Simulation summary

Ni4Au2Sn7 in C2/m was studied in r²SCAN, where its density of states within about 0.4 eV of the Fermi level equals 0.353 states/eV per atom.

Within r2SCAN+SOC, BaCuGe3(100) in I4mm, #107 (thickness t = 4.5 Å) is found to have a calculated band gap of 0.00 eV.

ZrGe(010) in Cmcm, #63 (thickness t = 5.0 Å) was studied in GGA-PBEsol, where its surface energy equals 1.49 J/m2.

Within GGA-PBEsol, TiW3(110) in Fm-3m, #225 (thickness t = 11.1 Å) is found to have a density of states within about 0.2 eV of the Fermi level of 0.843 states/eV per atom.

Y2Au in Pnma, #62 was studied in r²SCAN, where its density of states within about 0.4 eV of the Fermi level equals 0.793 states/eV per atom.

Within r²SCAN, Zr substituting for Hf (next to 1 C and 4 N) in Hf8C3N4 in C2/m (1 in 16) is found to have a lattice constant a of 9.140 Å, a lattice constant b of 9.162 Å, a lattice constant c of 6.465 Å, a mean distance from the doped site to its 5 nearest neighbours of 2.308 Å and a change in volume per atom of 0.288 %.

Within HSE, CoRuCu10 in Cm is found to have a volume of 12.2 Å³/atom.

Within HSE, a Na-on-Mo substitution (Na_Mo) (site 2 of 2) in alpha-NiMoO4 (substitution level 1/4) is found to have a calculated widest gap near the Fermi level of 2.290 eV, a calculated gap between filled and empty levels of 2.290 eV, a net spin moment of the cell of 7 μB and a largest spin moment on one atom of 1.739 μB. In the lab, undoped NiMoO4 (monoclinic alpha-NiMoO4, C2/m) shows a band gap of 2.35 eV (powder, UV-Vis absorption).

A 2D sheet of InGaSSe in P3m1, #156 (N = 2 layers) was studied in LDA, where its hole mass (harmonic mean over directions) equals 2.961 m_e.

Within rMS-RPBEl, TiCrAlC in P-6m2, #187 is found to have a density of states within about 0.4 eV of the Fermi level of 0.667 states/eV per atom.

Within r²SCAN, Sc2AsSb(110) in P4/mmm, #123 (thickness t = 14.0 Å) is found to have a density of states within about 0.2 eV of the Fermi level of 0.076 states/eV per atom.

La2AuSi2 in C2/m, #12 was studied in HSE, where its density of states within about 0.4 eV of the Fermi level equals 0.500 states/eV per atom.

Within r²SCAN, a neutral Pt monovacancy (V_Pt) (next to 1 Al, 2 Ge, 4 Pt and 4 Sc) in Sc2Pt4AlGe in Amm2, #38 (supercell size: 24 atoms) is found to have a mean outward shift of the defect site's first shell of neighbours of -0.037 Å and a largest shift of a host atom of 0.214 Å.

Au substituting for Pd (site 3 of 4) in Pd20Te7 in R-3 (1 in 20) was studied in r2SCAN+SOC, where its density of states within about 0.4 eV of the Fermi level equals 0.436 states/eV per atom.

Within optB86b-vdW, a 2D sheet of ZrSnS4 in P21/m, #11 (N = 2 layers) is found to have an electron affinity of 5.49 eV.

A neutral Ba vacancy (next to 3 Ag and 4 Ga) in Ba4Ag3Ga in Pmm2 (32-atom cell, from the pure elements) was studied in r²SCAN, where its defect formation energy equals 1.79 eV.

Within GGA-PBEsol, MnSbTe(001) in P21/c, #14 (thickness t = 8.9 Å) (remark: doubtful) is found to have a surface energy of 0.72 J/m2.

Sc6RhAs2 in P-62m, #189 was studied in optB86b-vdW, where its calculated band gap equals 0.00 eV.

Within HSE, Hg2NiTeO6 in R-3, #148 (remark: not the ground state) is found to have a calculated widest gap near the Fermi level of 1.781 eV, a calculated gap between filled and empty levels of 1.781 eV and a largest spin moment on one atom of 1.771 μB.

BaAl2Sn2 in P4/nmm, #129 was studied in HSE (remark: doubtful: it includes the strain energy of another functional's geometry), where its energy of formation equals -0.34 eV/atom.

Within GGA-PBEsol, a Cr-on-Al substitution (Cr_Al) in ZnAl2O4 spinel in Fd-3m, #227 (substitution level 1/8) is found to have a net spin moment of the cell of 3 μB and a largest spin moment on one atom of 2.516 μB.

VTe4(100) in P4/mcc, #124 (thickness t = 19.1 Å) was studied in HISS+SOC (remark: doubtful), where its work function equals 5.04 eV.

Within r²SCAN, Sn6SiGe3 in Imm2, #44 is found to have a density of states within about 0.4 eV of the Fermi level of 0.074 states/eV per atom and an energy of mixing from Sn3Si2 and Sn3Ge2 in the Imm2 structure of -3.094 meV/atom.

A neutral Rh monovacancy (V_Rh) in SrRhGa6 in P4/mmm, #123 (supercell size: 32 atoms) was studied in LDA, where its density of states within about 0.4 eV of the Fermi level equals 0.345 states/eV per atom.

An Al-on-In substitution (Al_In) in In2Ga4As3Sb3 in P31m, #157 (substitution level 1/6) was studied in HSE, where its substitution energy equals -0.25 eV.

Within HISS, an In-on-Fe substitution (In_Fe) in edgarite (Nb3FeS6) (substitution level 1/4) is found to have a net spin moment of the cell of 2.678 μB and a largest spin moment on one atom of 1.820 μB.

An Au-on-Sn substitution (Au_Sn) in rhombohedral CdSnO3 (substitution level 1/8) was studied in GGA-PBEsol, where its net spin moment of the cell equals 0.926 μB and its largest spin moment on one atom equals 0.316 μB.

Within HSE12+SOC, Ca5Se4Te(001) in I4/m, #87 (thickness t = 6.0 Å) is found to have an electron affinity of 2.00 eV.

Within r²SCAN, TiCo6Al5 in Cmmm, #65 is found to have a density of states within about 0.4 eV of the Fermi level of 0.604 states/eV per atom.

A Zr-on-La substitution (Zr_La) in La2FeSnO6 in R-3, #148 (substitution level 1/6) was studied in BEEF-vdW (remark: not the ground state; doubtful), where its calculated widest gap near the Fermi level equals 0.323 eV.

Within r²SCAN, a (110)-oriented film of La5AgZn4 (~8 Å thick) is found to have a work function of 3.12 eV.

FeRh2Pt(100) in I-4m2, #119 (thickness t = 3.8 Å) was studied in GGA-PBEsol, where its calculated band gap equals 0.00 eV.